At the BLYP+D3 level, rhombohedral KClF6 in No. 166 (biaxially strained by -0.8% in the (11-20) plane) shows an average volume per atom of 14.6 Å3/atom.
According to vdW-DF3-opt2, cubic NbSe2 in No. 205 has a mean density of states in a window of roughly ±0.4 eV centred on EF of 1.151 states/eV per atom, a G_Hill of 28.27 GPa, an E_Hill of 77.73 GPa, an energy relative to the 1T phase of 412.0 meV per atom, a Poisson's ratio (Voigt–Reuss–Hill average) of 0.375 and a longitudinal sound velocity vl (polycrystalline) of 4.687 km/s.
At the LDA (VWN) level, trigonal RuRh2Al3 in No. 164 (lattice parameters set to RuNi2Al3 values) shows a mean density of states in a window of roughly ±0.2 eV centred on EF of 0.179 states/eV per atom.
At the TM level, monoclinic ordered Cd0.25Hg0.75Ge0.5Si0.5P2 in No. 5 shows a mean density of states in a window of roughly ±0.4 eV centred on EF of 0.182 states/eV per atom.
According to MACE-MPA-0 (machine-learned potential), hexagonal HfCo7 in No. 187 has an E_form of -0.03 eV atom⁻¹.
At the PET-OMAD-S (machine-learned potential) level, hexagonal PbCdSe2 in No. 186 (-1.5% strain applied along the [11-20] axis) shows an E(ε) − E(0) of 0.623 meV per atom and a uniaxial stress (tension positive) of -0.439 GPa.
At the HSE06+D3 level, GeBrF3 in Cmc21 (at 3 GPa) (remark: doubtful) shows a hole eff. mass (directional harmonic avg.) of 2.539 mₑ.
At the PET-MAD-S 1.6 (machine-learned potential) level, tetragonal SrCdW2O8 in No. 82 (remark: without LO-TO splitting) shows an ω_max(Γ) of 949 cm-1.
At the GGA-PBEsol level, trigonal Ag4CuIn3 in No. 156 shows an E_form of 0.06 eV atom⁻¹.
According to r²SCAN, monoclinic Hf4N3 in No. 12 has a calculated electronic band gap of 0.00 eV.
At the GGA-PBEsol level, rhombohedral NiAl in No. 166 shows a bulk modulus K of 158 GPa. In experiments on NiAl (Pm-3m), the bulk modulus is 158 GPa.
According to GAM, cubic Mg4La4Al3CdIn4 in No. 215 has an E_form of -0.13 eV atom⁻¹.
At the HSE level, rhombohedral Ta5W3 in No. 155 (+2% strain applied along the [0001] axis) shows a calculated electronic band gap of 0.00 eV.
At the PET-OMat-S (machine-learned potential) level, tetragonal MoMnAs in No. 129 (+1.5% strain applied along the [100] axis) shows an average volume per atom of 15.7 Å3/atom.
According to Stillinger-Weber (force field), HgZn3S2Se2 in Pmm2 has a lowest zone-center optical phonon frequency (negative if imaginary) of 50.79 cm-1.
According to r²SCAN, tetragonal Ag2TlNbO4 in No. 121 (remark: doubtful: it relaxed to a cell whose proportions differ from the given one's by over 8%) has a calculated minimum direct energy gap of 2.498 eV.